Benchmark for SrRuO3 (Pnma)

Net moment
- calculated, DFT (PBE): 0.396 μB/atom
- calculated, vdW-DF-cx: 0.367 μB/atom
- calculated, hybrid DFT (HSE06): 0.4 μB/atom
- calculated, DFT (r2SCAN): 0.4 μB/atom
- calculated, DFT (PBEsol): 0.376 μB/atom
- calculated, HSE03: 0.4 μB/atom
- expt.: 0.32 μB (saturation moment per atom, orthorhombic perovskite, single crystal, magnetization)
- expt.: 0.324 μB/atom (roughly, extrapolated to 0 K, by SQUID magnetometry, on a single crystal)
- expt.: 0.28 μB (saturation moment per atom, orthorhombic distorted perovskite (GdFeO3 type), high-field magnetization)